Simulation summary

At the HSE06 hybrid DFT level, CaZrTi2O7 in P-1, triclinic shows a computed E_gap of 4.64 eV. According to HSE06 hybrid DFT, trinickel tetraselenide in R-3m, rhombohedral has a computed E_gap of 0.00 eV. As measured, Ni3Se4 (C2/m) has a band gap of 0 eV (metallic, no gap).